Computed values

r2SCAN meta-GGA predicts that Ir1 Rb1 S2 (#160) has a formation energy from the elements of -0.84 eV per atom. HSE06 hybrid DFT gives Au2 Cu1 Ni1 Sn2 (#71) an average volume per atom of 17.7 Å^3/atom. HSE06 hybrid DFT predicts that Ag1 Cd2 Ga1 Se4 (#31) (at the lattice parameters of AgCd<sub>2</sub>GaS<sub>4</sub>) has a calculated smallest direct gap of 1.854 eV. In experiments on unstrained Ag1 Cd2 Ga1 Se4 (Pmn21), the band gap is 1.7 eV (293 K, optical absorption edge). LAK predicts that B2 N1 P1 (#115) has a harmonic average of the effective mass of holes over crystal directions of 0.320 m_e. r2SCAN meta-GGA predicts that Ta3 W2 Zr1 (#123) has an average volume per atom of 18.0 Å^3/atom. DFT (PBEsol) gives P1 S1 Ti1 (#129) an ab-plane electron-phonon resistivity at 300 K of 33.39 micro-ohm cm, a ρ<sub>ph</sub>(300 K) along c of 140.3 micro-ohm cm, a total EPC strength λ of 0.697 and an electron MFP at 300 K of 3.095 nm. PBEsol+DMFT predicts that AlB2-type CrB2 (P6/mmm) (+1.5% shear strain between [1-100] and [11-20]) has a largest lasting magnetic moment of any d shell in the paramagnetic regime of 1.031 Bohr magnetons, a largest instantaneous d-shell moment m<sub>inst</sub> of 2.140 Bohr magnetons and a QP mass enhancement of 2.551. r2SCAN meta-GGA gives InAlGa2P2Bi2 (Amm2) a D(E) averaged from about 0.4 eV below to about 0.4 eV above E<sub>F</sub> of 0.067 states/eV per atom, a highest Γ-point phonon frequency of the simulation cell of 348.5 cm^-1 and a mixing energy relative to InGa<sub>3</sub>P<sub>2</sub>Bi<sub>2</sub> and InAl<sub>3</sub>P<sub>2</sub>Bi<sub>2</sub> in the Amm2 structure of 2.364 meV per atom. DFT (PBEsol) gives Ga3 In1 P1 Sb3 (#25) an average volume per atom of 27.7 Å^3/atom. DFT (PBEsol) predicts that AlB2-type magnesium diboride (#191) has a D(E) averaged from about 0.2 eV below to about 0.2 eV above E<sub>F</sub> of 0.233 states/eV per atom, an average electron speed at the Fermi level of 8.424 10⁵ m/s, a polarization-averaged intraband plasma energy of 7.115 eV, a Drude ħω_p (ab-plane component) of 7.266 eV, a ħω_p,c of 6.804 eV and a direction-averaged ρλ of 8.967 10⁻¹⁶ Ω m². Experimentally, it has a plasma energy of 6.3 eV (roughly, along c, from the spectral weight below 1.7 eV, at room temperature, by ellipsometry and reflectivity, on a single crystal) and a plasma energy of 6.3 eV (in the basal plane, 295 K, ellipsometry and reflectivity). r2SCAN meta-GGA predicts that Ag2 Mg1 Sn1 Te4 (#82) has an average volume per atom of 33.6 Å^3/atom. r2SCAN meta-GGA gives Ca2 Pd2 Si1 (#71) (remark: doubtful) a D(E) averaged from about 0.2 eV below to about 0.2 eV above E<sub>F</sub> of 0.450 states/eV per atom. PET-OMat-S (machine-learned potential) predicts that Mg6 N6 Nb1 Ta1 (#38) has a bulk modulus K of 104 GPa. DFT (PBEsol) gives ScTe (P63/mmc) (at 1.5 GPa) (remark: without LO-TO splitting) a maximum zone-center phonon frequency (no LO-TO splitting) of 241 cm^-1. DFT (PBEsol) predicts that Ti2TaNbC4 (Pmmm) has a softest optical mode frequency at q = 0 (negative if unstable) of 138.0 cm^-1, a total EPC strength λ of 0.490 and an electron MFP at 300 K of 6.740 nm. MACE-MPA-0 (machine-learned potential) gives Bi1 Ga1 O4 (#65) (strained +2.25% in shear between [100] and [001]) (remark: without LO-TO splitting) a maximum zone-center phonon frequency (no LO-TO splitting) of 601 cm^-1.